DFT results

Calculations on TiSO5 (space group Pnma) (-2% strain applied along the [010] axis) with PBEsol yield a theoretical band gap of 2.15 eV.

Calculations on InGaZnO4 (space group R3m) (-1% strain applied along the [0001] axis) with LDA yield a theoretical band gap of 1.13 eV. When unstrained InGaZnO4 (R-3m) is measured, the band gap is 3.27 eV (powder, optical gap).

With GW (G0W0@PBE), we obtain for ScYGaN3 (space group P3m1) a theoretical band gap of 1.58 eV.

Calculations on CuInO2 (space group P3m1) (-0.75% biaxial strain in the (0001) plane) with PBE yield a theoretical band gap of 0.00 eV.

Calculations on NaLiCl2 (space group P4/mmm) (-3% (001) biaxial strain) with PBE yield a theoretical band gap of 5.59 eV.

Calculations on a 2D sheet of MoSeTe (lattice fixed to that of HfSeTe) with PBE yield a theoretical band gap of 0.00 eV.

Calculations on Na3BiO4 (space group Cmmm) with HSE06@PBE yield a theoretical band gap of 2.35 eV. In the lab, Na3BiO4 (monoclinic, P2/c) shows a band gap of 2.61 eV (powder).

With HSE06@PBE, we obtain for Zn2GaAl3O8 (space group Cm) a theoretical band gap of 4.28 eV.

With PBE, we obtain for Ni9Al3C (space group P4/mmm) (-1.2% (001) biaxial strain) a theoretical band gap of 0.00 eV.

Calculations on ScAlN2 (space group R-3m) with r²SCAN yield a theoretical band gap of 0.91 eV.

Calculations on ZrWSi2 (space group Pmmm) (at p = 9 GPa) with LDA yield a theoretical band gap of 0.00 eV.

With rev-vdW-DF2, we obtain for 2H-WSe2 (space group P63/mmc) (-1% (0001) biaxial strain) a theoretical band gap of 1.01 eV. In the lab, WSe2 (P63/mmc) shows a band gap of 1.2 eV (n-type).

Calculations on 4H-SiC (space group P63mc) (at p = 6 GPa) with GW (G0W0@PBE) yield a theoretical band gap of 3.14 eV. Experiment gives SiC (4H, P63mc) at ambient pressure a band gap of 3.23 eV (300 K).

Calculations on Zr4Co7Ge6 (space group Im-3m) (+1.6% (001) biaxial strain) with PBEsol yield a theoretical band gap of 0.00 eV.

With HSEsol, we obtain for La2Ti2O7 pyrochlore (+1% (110) biaxial strain) a theoretical band gap of 4.30 eV. Measurements on unstrained La2Ti2O7 (monoclinic perovskite, P21) find a band gap of 3.8 eV.

Calculations on K2Li2OI2 (space group I4/mmm) with HSE06@PBE yield a theoretical band gap of 4.30 eV.

With PBEsol, we obtain for Cu4Cd4AsP3 (space group P-43m) a theoretical band gap of 0.00 eV.

With r²SCANh, we obtain for TiWTe8 (space group P422) (-2.4% biaxial strain in the (001) plane) a theoretical band gap of 0.00 eV.

With PBEsol, we obtain for NaCl-type SnSe (+1.6% biaxial strain in (001), no Poisson relaxation) a theoretical band gap of 0.00 eV. Experimentally, unstrained SnSe (phase not stated) has a band gap of 0.9 eV (indirect, bulk).

With PBE, we obtain for LuAlP2 (space group P3m1) (lattice fixed to that of ScAlP2) a theoretical band gap of 1.50 eV.

With LAK, we obtain for NaBaCeAsO6 (space group F-43m) (-1.5% (001) biaxial strain) a theoretical band gap of 2.22 eV.

With WC, we obtain for Hg3AsSe4I (space group P63mc) a theoretical band gap of 1.18 eV. Measurements on it find an optical gap of 2.13 eV (taken as an indirect gap, at an unstated temperature, from a Tauc plot of absorption, on a single crystal).

Calculations on stishovite (SiO2) (space group P42/mnm) (under +6.75% shear between [001] and [110]) with GW (G0W0@LDA) yield a theoretical band gap of 8.14 eV. Experiment gives unstrained SiO2 (P42/mnm) an optical gap of 8.75 eV (single crystal, 290 K, optical absorption threshold).

Calculations on In3Al2As2Sb3 (space group Imm2) (under uniaxial strain of -3% in the [001] direction, other dimensions fixed) with PBEsol (remark: doubtful: the gap is so narrow that the bands may be crossed or inverted) yield a theoretical band gap of 0.06 eV.

Calculations on AlSb (space group F-43m) with GW (G0W0@PBE) (remark: doubtful: the k-points may have missed a band edge, or a crossing of bands) yield a theoretical band gap of 1.71 eV. When AlSb (F-43m) is measured, the band gap is 1.62 eV (zincblende).

With r²SCAN0, we obtain for Pb8SSe4Te3 (space group P3m1) a theoretical band gap of 2.26 eV.

Calculations on Ga3Al5N8 (space group P3m1) (P3m1 configuration, 38% heteroatomic pairs) with HSE06@PBE yield a theoretical band gap of 4.45 eV.

With LDA (VWN), we obtain for tetragonal PbTiO3 (space group P4mm) a theoretical band gap of 1.64 eV.

With PBE0@PBE, we obtain for CdZnSe2 (space group R3m) (lattice fixed to that of CdZnS2) a theoretical band gap of 2.70 eV. When unstrained CdZnSe2 (alloy, F-43m) is measured, the band gap is 2.1 eV (experimental value quoted from Adachi's 2009 compilation).

With PBE+D2, we obtain for NiS (space group Fm-3m) a theoretical band gap of 0.00 eV. Experimentally, NiS (hexagonal NiAs-type, low-temperature phase, P63/mmc) has a band gap of 0.15 eV (single crystal, optical reflectivity).

Calculations on cubic SrHfO3 with GLLB-SC yield a theoretical band gap of 6.79 eV. As measured, it has a band gap of 6.1 eV (cubic perovskite).

Calculations on Al2GaSbAs2 (space group Immm) (at p = 2 GPa) with PBE yield a theoretical band gap of 0.00 eV.